When WNbCN (P4/mmm) is calculated with DFT-PBE, the B_0 is 335 GPa.
We ran DFT (LDA) on MoCrGe2S2 (P2/m) (remark: not the ground state; doubtful: it includes the strain energy of another functional's geometry) and found that its formation energy is -0.22 eV per atom.
We ran PET-MAD-S 1.6 (machine-learned potential) on Na2In2GeS6 (Cc) (+0.8% uniaxial deformation along [001]) and found that its atomic volume is 25.7 A^3/atom. When unstrained Na2In2GeS6 (Cc) is measured, the volume is 25.07 Å³/atom (293 K, diffraction).
When a sheet of Bi2Te3 is calculated with r²SCAN+SOC, the CBM depth below vacuum is 5.14 eV.